## Al₄Cu₄Mo₃ (space group Cm, monoclinic), neutral Al-on-Mo antisite defect (site 3 of 3), 33-atom supercell, referenced to the pure elements
r2SCAN results
energy of formation: -0.32 eV

## CuAg₄ (110) surface (space group Pmmm, orthorhombic), film thickness 9.1 Å
PBEsol results
surface formation energy: 1.09 J m-2

## CoNiCu2 (space group R-3m), (11-20) surface, 4.9 Å film
r2SCAN results
magnetization M: 0.61 μB/atom

## Y3Sc2 (space group R-3m), neutral Y-on-Sc antisite, 35-atom cell, Y-rich
SOGGA11 results
remark: doubtful: it includes the strain energy of another functional's geometry
energy of formation: 0.31 eV

## Al₃Ga₂N₄P (space group R3m, rhombohedral), C dopant on a N site (site 3 of 4), 1 in every 12 substituted
r2SCAN results
substitution energy: 1.66 eV

## Zn₃RuHf₄ (110) surface (space group P4/mmm, tetragonal), film thickness 11.5 Å
LDA results
work function Φ: 4.02 eV

## Zr₂Si (space group I4/mcm, tetragonal), Bi dopant on a Si site, 1 in every 8 substituted
HSE06 results
substitution energy: 1.64 eV

## Ru₃V (111) surface (space group Pm-3m, cubic), film thickness 6.5 Å
HSE06 results
N(E) within ~0.2 eV of E_F: 0.870 states/eV per atom

## SnFe₈ (space group I4/mmm, tetragonal)
r2SCAN results
remark: doubtful: it relaxed to a cell whose proportions differ from the given one's by over 8%
calculated VBM–CBM gap: 0.00 eV

## CuNi₂TeS₅ (space group Cm, monoclinic)
LDA results
remark: doubtful: it includes the strain energy of another functional's geometry
energy relative to the composition-weighted average of Ni₂CuTe₆ and Ni₂CuS₆ in their C2/m forms: 43.80 meV/atom

## Sc2AuGa3 (space group P3m1), (11-20) surface, 10.8 Å film
r2SCAN results
surface formation energy: 1.47 J m-2

## CaSnO3 (space group R-3)
rigid-ion Morse (force field) results
volume: 13.4 Å³/atom
experiment: volume 13.29 Å³/atom (diffraction)